Al₃Co₄Ge₄Si in I4̄2m, No. 121; PET-OMat-S (machine-learned potential); volume: 15 Å³ per atom
Ag₂Ga₂SeTe₃ in Fmm2, No. 42; AM05; volume: 30 Å³ per atom
Fe4Pd3Ni in C2/m; SevenNet-0 (machine-learned potential); volume: 13 Å³ per atom
Ba2Pd6CuP in R-3m; r²SCAN; volume: 21 Å³ per atom
TaTi₈ in I4/mmm, No. 139; r2SCAN+D3(BJ)-ATM; volume: 17 Å³ per atom
cobalt(II) antimonate in P3̄1m, No. 162; r²SCAN (remark: not the ground state); volume: 12 Å³ per atom [experimental value: CoSb2O6 (P42/mnm): volume 11.14 Å³/atom (diffraction)]
LaV6Sn6 in P6/mmm; r²SCAN; volume: 19 Å³ per atom
ClCr₂ISe₂ in Pmm2, No. 25; rVV10; volume: 25 Å³ per atom
FrLi₃S₂ in P3̄m1, No. 164; r²SCAN; volume: 33 Å³ per atom
AgAuRhZn₃ in I4/mmm, No. 139; HSE06; volume: 15 Å³ per atom
AgBi₂SbTe₄ in I4/mmm, No. 139; r2SCAN+D3(BJ)-ATM; volume: 31 Å³ per atom
BiCsSn in P6₃mc, No. 186; GGA-PBEsol; volume: 42 Å³ per atom